Computed values

## KVO3·H2O in Pna21
G₀W₀@r2SCAN results
minimum over k of Ec(k) − Ev(k) in r2SCAN-based G0W0: 5.70 eV
energy difference between the lowest direct and fundamental quasiparticle gaps (G₀W₀, r²SCAN starting point): 0.08 eV

## Sr3MgZnAs2Se2 in R3m, start: r²SCAN
G₀W₀@r2SCAN results
minimum over k of Ec(k) − Ev(k) in r2SCAN-based G0W0: 2.09 eV
energy difference between the lowest direct and fundamental quasiparticle gaps (G₀W₀, r²SCAN starting point): 0.00 eV

## In2BaTe4 in Cccm, start: r²SCAN
G₀W₀@r2SCAN results
minimum over k of Ec(k) − Ev(k) in r2SCAN-based G0W0: 2.50 eV
energy difference between the lowest direct and fundamental quasiparticle gaps (G₀W₀, r²SCAN starting point): 0.29 eV

## CaAl2C2 in P-3m1
G₀W₀@r2SCAN results
minimum over k of Ec(k) − Ev(k) in r2SCAN-based G0W0: 2.95 eV
energy difference between the lowest direct and fundamental quasiparticle gaps (G₀W₀, r²SCAN starting point): 1.09 eV

## Mg2Sr3As2Se2 in R-3m, start: r²SCAN
G₀W₀@r2SCAN results
minimum over k of Ec(k) − Ev(k) in r2SCAN-based G0W0: 3.33 eV
energy difference between the lowest direct and fundamental quasiparticle gaps (G₀W₀, r²SCAN starting point): 0.57 eV

## LuLaS3 in Pnma, start: r²SCAN
G₀W₀@r2SCAN results
minimum over k of Ec(k) − Ev(k) in r2SCAN-based G0W0: 4.36 eV
energy difference between the lowest direct and fundamental quasiparticle gaps (G₀W₀, r²SCAN starting point): 0.36 eV

## ordered In0.5Al0.5P in I-42d, start: r²SCAN
G₀W₀@r2SCAN results
minimum over k of Ec(k) − Ev(k) in r2SCAN-based G0W0: 2.52 eV
energy difference between the lowest direct and fundamental quasiparticle gaps (G₀W₀, r²SCAN starting point): 0.00 eV
experiment: In0.5Al0.5P (alloy, F-43m): smallest direct gap = 2.69 eV (film, 5 K)

## TiSmO2N in P21
G₀W₀@r2SCAN results
remark: 4f levels left out
minimum over k of Ec(k) − Ev(k) in r2SCAN-based G0W0: 3.16 eV
energy difference between the lowest direct and fundamental quasiparticle gaps (G₀W₀, r²SCAN starting point): 0.07 eV

## MgLiNaSiTe4 in Pc, start: r²SCAN
G₀W₀@r2SCAN results
minimum over k of Ec(k) − Ev(k) in r2SCAN-based G0W0: 3.48 eV
energy difference between the lowest direct and fundamental quasiparticle gaps (G₀W₀, r²SCAN starting point): 0.09 eV

## TiGeO4 in P2/c, start: r²SCAN
G₀W₀@r2SCAN results
minimum over k of Ec(k) − Ev(k) in r2SCAN-based G0W0: 4.46 eV
energy difference between the lowest direct and fundamental quasiparticle gaps (G₀W₀, r²SCAN starting point): 0.29 eV

## CaO, start: r²SCAN
G₀W₀@r2SCAN results
minimum over k of Ec(k) − Ev(k) in r2SCAN-based G0W0: 6.90 eV
energy difference between the lowest direct and fundamental quasiparticle gaps (G₀W₀, r²SCAN starting point): 0.45 eV
experiment: smallest direct gap = 6.88 eV (NaCl type, single crystal, 2 K, direct gap at X point)

## WP8O14 in R-3m, start: r²SCAN
G₀W₀@r2SCAN results
minimum over k of Ec(k) − Ev(k) in r2SCAN-based G0W0: 4.63 eV
energy difference between the lowest direct and fundamental quasiparticle gaps (G₀W₀, r²SCAN starting point): 0.04 eV

## Dy2O2S in P-3m1
G₀W₀@r2SCAN results
remark: 4f levels left out
minimum over k of Ec(k) − Ev(k) in r2SCAN-based G0W0: 4.93 eV
energy difference between the lowest direct and fundamental quasiparticle gaps (G₀W₀, r²SCAN starting point): 0.10 eV

## LuLiO2 in R-3m
G₀W₀@r2SCAN results
minimum over k of Ec(k) − Ev(k) in r2SCAN-based G0W0: 7.09 eV
energy difference between the lowest direct and fundamental quasiparticle gaps (G₀W₀, r²SCAN starting point): 0.29 eV

## CdInAlGeP4 in I-4, start: r²SCAN
G₀W₀@r2SCAN results
minimum over k of Ec(k) − Ev(k) in r2SCAN-based G0W0: 1.86 eV
energy difference between the lowest direct and fundamental quasiparticle gaps (G₀W₀, r²SCAN starting point): 0.00 eV

## LiVO8P2 in P21/c
G₀W₀@r2SCAN results
minimum over k of Ec(k) − Ev(k) in r2SCAN-based G0W0: 4.24 eV
energy difference between the lowest direct and fundamental quasiparticle gaps (G₀W₀, r²SCAN starting point): 0.05 eV